{"compound": "AgCuGd2Ge2", "space_group": "Pmn21, #31", "method": "r2SCAN", "density [g/cm³]": 8.53, "cohesive energy [eV/atom]": 4.43, "states at Fermi level [per eV per atom]": 0.123}
{"compound": "Na4LiF5", "space_group": "I4/mmm", "method": "r2SCAN", "computed least direct gap [eV]": 7.35}
{"compound": "CoEuO3", "space_group": "Pm-3m, #221", "method": "PBE", "largest atomic moment [μB]": 6.35, "magnetisation [T]": 0.96, "size of the spin polarisation at Fermi level [%]": 89}
{"compound": "Ac2NiO4", "space_group": "I4/mmm", "method": "r2SCAN+U+rVV10", "volume [Å³/atom]": 14.4}
{"compound": "TeO3", "space_group": "Pnna", "method": "PBE", "volume [Å³/atom]": 13.7, "observed": "TeO3 (R-3c): volume = 11.35 Å³/atom (diffraction)"}
{"compound": "OsSeTe", "space_group": "Pca21, #29", "method": "r2SCAN", "density [g/cm³]": 10.96, "energy above competing phases [meV/atom]": 29, "cohesive energy [eV/atom]": 4.48}
{"compound": "Mn2Rh3TiTe3", "space_group": "Imm2", "method": "r2SCAN+rVV10", "net moment [μB/atom]": 1.00}
{"compound": "GaTiVZn", "space_group": "F-43m, #216", "method": "r2SCAN", "energy of formation [eV/atom]": 0.01}
{"compound": "silver hexachloroplatinate(IV) (Ag2PtCl6)", "space_group": "Fm-3m, #225", "method": "r2SCAN+rVV10", "net moment [μB/atom]": 0.00}
{"compound": "BPt3Y", "space_group": "I4mm, #107", "method": "r2SCAN", "density [g/cm³]": 14.35, "energy above competing phases [meV/atom]": 34, "cohesive energy [eV/atom]": 6.44, "states at Fermi level [per eV per atom]": 0.33}
{"compound": "Ba2BrISe", "space_group": "P21/m, #11", "method": "PBE", "density [g/cm³]": 3.97, "energy above competing phases [meV/atom]": 53, "cohesive energy [eV/atom]": 3.83}
{"compound": "vacancy-ordered double perovskite rubidium hexachloropalladate(IV)", "method": "HSEsol", "computed least direct gap [eV]": 2.51, "density [g/cm³]": 3.37, "energy above competing phases [meV/atom]": -58}
{"compound": "AgCs2F6Ga", "space_group": "R-3m, #166", "method": "r2SCAN+rVV10", "density [g/cm³]": 5.28, "energy above competing phases [meV/atom]": 15, "cohesive energy [eV/atom]": 4.04}
{"compound": "Zr3Ti3RuZn2", "space_group": "P-62m", "method": "r2SCAN", "largest atomic moment [μB]": 0.60, "magnetisation [T]": 0.28, "size of the spin polarisation at Fermi level [%]": 1, "lead of parallel spins over the best other order [meV per magnetic atom]": 8.3}
{"compound": "Co3MnS4", "space_group": "Pm", "method": "r2SCAN", "largest atomic moment [μB]": 4.03, "magnetisation [T]": 0.15}
{"compound": "Ag3ClSe", "space_group": "R3, #146", "method": "HSE06", "computed least direct gap [eV]": 1.56}
{"compound": "AuFHgS", "space_group": "C2/c, #15", "method": "r2SCAN+D4", "energy of formation [eV/atom]": -0.70}
{"compound": "Cl5Li2Mn", "space_group": "I4/m, #87", "method": "r2SCAN+U+rVV10", "volume [Å³/atom]": 20.3}
{"compound": "BrCl3CsMn", "space_group": "R3, #146", "method": "r2SCAN+U+rVV10", "shear modulus [GPa]": 11, "Young's modulus [GPa]": 26}
{"compound": "Co3La2MnSi4", "space_group": "C222, #21", "method": "r2SCAN", "net moment [μB/atom]": 0.07}
{"compound": "C2CuN2O2", "space_group": "C2/m, #12", "method": "r2SCAN+rVV10", "remark": "the magnetic order is undecided", "largest atomic moment [μB]": 0.64, "magnetisation [T]": 0.14, "lead of parallel spins over the best other order [meV per magnetic atom]": 0.0}
{"compound": "Ca4Co4O9", "space_group": "P2/m, #10", "method": "r2SCAN+U", "energy of formation [eV/atom]": -2.09}
{"compound": "Bi2BrLaO4", "space_group": "P4/mmm, #123", "method": "r2SCAN", "volume [Å³/atom]": 18.6}
{"compound": "YGeTe", "space_group": "P4/nmm", "method": "r2SCAN", "shear modulus [GPa]": 36, "Young's modulus [GPa]": 90}